r2SCAN meta-GGA run on hafnium titanate (Pca2_1, #29) finished: ΔHf = -3.54 eV atom⁻¹; vs measured: HfTiO4 (orthorhombic alpha-PbO2 type, disordered, Pbcn): formation enthalpy -2034 kJ/mol (powder, 298 K, oxide-melt solution calorimetry with tabulated oxide enthalpies)
perturbation theory (r2SCAN) run on Te2Se (P21/c), temperature: 300, bands: hse06, carriers: holes, doping: 19 finished: optical dielectric constant (AMSET input) = 13.3
r2SCAN meta-GGA run on silica (Pna2_1, #33) finished: net spin moment = 0.00 μB per atom
r2SCAN meta-GGA run on Ni2Cu3Be4Ga(001) surface (P4/mmm, #123), spin-unpolarized finished: E_vac − EF = 4.73 eV
r2SCANh, of the electrons alone, at long wavelengths run on magnesium silicon arsenide (Pna2_1, #33) finished: birefringence magnitude = 0.063, refractive index n = 2.854
r2SCAN+rVV10 run on TlIn2I3(10-11) surface (P-3m1, #164) finished: surface energy σ = 0.25 J m-2
r2SCAN meta-GGA run on SrGa2P2 (P63/mmc) finished: compression modulus = 67 GPa
r2SCAN meta-GGA run on PtZn3 (Pm-3m, #221) finished: width of the hyperbolic energy window = 0.00 eV, C* (CIE L*C*h) = 2, L* = 84, a* = 2, yellowness (b*) = 1, smallest eigenvalue of the plasma frequency tensor = 8.60 eV
r2SCAN meta-GGA run on RbRaYWO6 (F-43m) finished: ΔHf = -2.94 eV atom⁻¹
r2SCAN meta-GGA run on Ag3GeF7 (Cm) finished: net spin moment = 0.00 μB per atom
HSE06 hybrid DFT run on double perovskite lanthanum zinc titanate finished: calculated minimum vertical gap between the valence and conduction bands = 4.75 eV, calculated band-gap energy (incl. SOC) = 4.74 eV, D_calc = 6.56 g/cm^3, signed distance to the hull of all other phases (positive above) = 25 meV/atom; vs measured: band gap 3.9 eV (powder, diffuse reflectance)
r2SCAN+rVV10 run on BaSn5S6(311) surface (Pmn2_1, #31) finished: surface energy σ = 0.45 J m-2
r2SCAN meta-GGA run on Ra2Ge (Pnma, #62) finished: cell volume per atom = 43.1 A^3/atom
r2SCAN meta-GGA run on RbTaO3 (Pm-3m) finished: D_calc = 7.96 g/cm^3, signed distance to the hull of all other phases (positive above) = 24 meV/atom, cohesive energy per atom = 6.28 eV atom⁻¹
Boltzmann equation in r2SCAN run on 2H-CuAlO2 (P63/mmc), temperature: 300, grain: 20 finished: isotropic average of the lattice thermal conductivity tensor at room temperature (Boltzmann transport, r2SCAN meta-GGA) = 63.14 W/(m·K), κ_lat along the lowest-conductivity axis (T = 300 K, BTE, r²SCAN) = 55.28 W/(m·K), κL,max/κL,min at room temperature (r2SCAN, BTE) = 1.43, ⟨Γ/ω⟩ (phonon BTE, r2SCAN, 300 K) = 1.42 %, Wigner coherence term as a fraction of the total lattice thermal conductivity at room temperature (r2SCAN, Boltzmann transport) = 0.35 %, r²SCAN κl,avg at room temperature and grain size d = 20 nm = 16.3 W/(m·K); vs measured: CuAlO2 (delafossite, R-3m): thermal conductivity 3.5 W/(m K) (298 K, bulk material)
r2SCAN+U run on CuAlF5 (C2/c, #15) finished: maximum local magnetic moment = 0.82 μB, volume magnetization μ0M = 0.00 T, energy by which FM order is favored over the best competing order = -1 meV per magnetic atom